PBEsol+DMFT predicts that Pt on the Ir site (Pt_Ir) in CrFe4Ir (space group F-43m, No. 216) (substituted fraction x = 1/4) has a largest lasting moment of a d shell in the paramagnet of 3.709 μB and a largest instantaneous moment of a d shell of 3.931 μB.
DFT-r2SCAN predicts that Cd2Hg4Zn6Te3Se9 (space group Fmm2) has a formation energy of -0.55 eV/atom.
MS-B86bl predicts that the (110) face of FH4Na5 (space group C2/m, No. 12) (9.5 Å slab) (remark: doubtful: it includes the strain energy of another functional's geometry) has a surface energy of 0.54 J/m2.
r2SCAN+SOC predicts that β-zirconium monosilicide has a density of states within about 0.4 eV of the Fermi level of 0.317 states/eV per atom.
HLE17 gives Mg substituting for Bi in Bi2OS2 (space group Ibam) (1 in 12) a theoretical widest gap near the Fermi level of 1.820 eV and a theoretical gap between filled and empty levels of 0.000 eV. Experimentally, undoped Bi2OS2 (tetragonal layered, CeOBiS2 type, P4/nmm) has a band gap of 0.99 eV (powder, diffuse reflectance).
DFT-r2SCAN predicts that MnPd3Zn4 (space group P4/mmm, No. 123) has a theoretical band gap of 0.00 eV.
DFT-r2SCAN predicts that a neutral vanadium vacancy (Vac_V) (site 5 of 6) in MoV14W (space group Cmmm, No. 65) (32-atom cell, μ_i = μ_i(pure element)) has a formation energy of 3.16 eV.
PBEsol+SOC predicts that the (010) surface of CeNbO4 (space group C2/c) (5.6 Å film) has a work function of 3.76 eV.
DFT-PBEsol gives the (11-20) face of Co3Ni2 (space group R-3m, No. 166) (4.9 Å slab) a surface energy of 2.83 J/m2.
DFT-r2SCAN gives In on the Mn site (In_Mn) (site 2 of 2) in manganese antimony telluride (MnSb2Te4) (space group P-1, No. 2) (substituted fraction x = 1/4) (remark: not the ground state; doubtful: it includes the strain energy of another functional's geometry) a substitution energy of 0.50 eV.
DFT-PBEsol predicts that the (110) face of Al2Co3Mo (space group P4/mmm, No. 123) (5.8 Å slab) has a mean distance to the nearest neighbour of 2.427 Å, a distance between the film's outermost nuclei of 4.176 Å and a shortest distance between two atoms of 2.380 Å.
DFT-PBEsol gives the (100) face of Al2Hf3 (space group P4_2/mnm, No. 136) (7.5 Å slab) a work function of 3.84 eV.